First-principles data

According to PET-OMAD-S (machine-learned potential), 9R Cu has an average volume per atom of 11 Å3/atom. In experiments on Cu (Fm-3m), the volume is 11.83 Å³/atom (diffraction).
At the HISS level, GaAl2InPAs3 (Pm) shows an average volume per atom of 23 Å3/atom.
At the PBEsol level, BeAg2TiS4 (I-42m) shows an average volume per atom of 20 Å3/atom.
At the PBEsol level, CaAsN (P21/m) shows an average volume per atom of 18 Å3/atom.
At the EAM (force field) level, MgZrCo (Cmcm) (at 6 GPa) (remark: doubtful: it relaxed to a cell whose proportions differ from the given one's by over 8%) shows an average volume per atom of 17 Å3/atom.
According to PBEsol, CoAuIn3 (P3m1) (at 3 GPa) has an average volume per atom of 19 Å3/atom.
At the PET-MAD-S 1.6 (machine-learned potential) level, BaAu2Si2 (I4/mmm) shows an average volume per atom of 21 Å3/atom.
At the r2SCAN level, AlB2-type NbB2 (P6/mmm) shows an average volume per atom of 9 Å3/atom.